Calculated properties

| Crystal | Space group | System | Functional | Remark | Result | experimental value |
|---|---|---|---|---|---|---|
| triclinic CuWO<sub>4</sub> | - | - | r2SCAN | without LO-TO splitting | maximum zone-center phonon frequency (no LO-TO splitting) 895 cm⁻¹ | highest zone-centre phonon = 906 cm⁻¹ (single crystal, Raman scattering) |
| NiSi | Pmmn, orthorhombic | 2p core orbital of nickel, reference: NiAl, in space group 221 | r2SCAN | - | binding energy relative to the Fermi level 853.60 eV; BE shift 0.80 eV; initial-state contribution to the core-level shift 0.75 eV; core-level shift due to final-state effects 0.05 eV | - |